crystal & symmetry & system & functional & remark & result & measured \\
\hline
β-HfMo₂O₈ & C2/c, #15 & - & HSE06 hybrid DFT & - & calculated energy band gap 4.44 eV & - \\
BiGaO₃ & R3̄, #148 & - & r2SCAN+D3(BJ) & without LO-TO splitting & maximum zone-center phonon frequency (no LO-TO splitting) 713 cm^-1 & - \\
Cu₃HgPd₂ & P4/mmm, #123 & - & r2SCAN meta-GGA & - & volumetric mass density 11.84 g/cm^3; average nearest-neighbor distance 2.616 Å; unit-cell parameter a 3.141 Å; c-axis lattice parameter 8.590 Å; mean Hg-site bond distance (CN = 8) 2.727 Å & - \\
InMgPd₂ & Fm3̄m, #225 & - & r2SCAN meta-GGA & - & average DOS within approximately ±0.2 eV of the Fermi level 0.358 states/eV per atom; average vF 10.14 10⁵ m/s; ħω_p (directional average) 8.007 eV; directionally averaged resistivity–mean free path product 8.321 10⁻¹⁶ Ω m² & - \\
Ca₂S₅W & C2, #5 & - & DFT (PBEsol) & doubtful & static dielectric constant κ 15.1 & - \\
GeK₃Se₃ & C2/m, #12 & -1.2% biaxial strain in the (010) plane & r2SCAN meta-GGA & - & static dielectric constant κ 8.1 & - \\
spinel CdIn₂O₄ & - & -1% uniaxial strain along [001] & r2SCAN meta-GGA & - & volume per atom 13.9 Å³/atom & unstrained CdIn2O4 (Fd-3m): volume = 13.75 Å³/atom (diffraction) \\
AgInSe₂ & R3̄m, #166 & -0.75% uniaxial strain along [1-100] & PET-OMAD-S (machine-learned potential) & - & volume per atom 21.6 Å³/atom & unstrained AgInSe2 (I-42d): volume = 27.27 Å³/atom (diffraction) \\
Al₂Ru₃W & P4/mmm, #123 & +1% biaxial strain in the (100) plane & HSE06 hybrid DFT & - & average DOS within approximately ±0.2 eV of the Fermi level 0.288 states/eV per atom; ⟨σ∥⟩ (tension positive) 3.842 GPa & - \\
N₂SeTh₂ & P3̄m1, #164 & +1% uniaxial strain along [1-100] & AK13 & - & direction-averaged optical dielectric constant 7.116; long-wavelength index of refraction (isotropic average) 2.667 & - \\
double perovskite Ba₂NbO₆Sc & - & - & r2SCAN meta-GGA & without LO-TO splitting & maximum zone-center phonon frequency (no LO-TO splitting) 794 cm^-1 & - \\
ordered In₀.₄Ga₀.₆N & I4̄m2, #119 & - & r2SCAN meta-GGA & - & E_form -0.38 eV atom⁻¹ & - \\